Calculated properties

Within r²SCAN, GaAlO₃ (R32) is found to have a calculated direct band gap of 5.10 eV. As measured, GaAlO3 (alloy, R-3c) has a band gap of 6.45 eV (film, XPS energy-loss onset).

Within r²SCAN, AgGa₃As₂Se₂ (P4̄m2) is found to have a calculated direct band gap of 0.45 eV.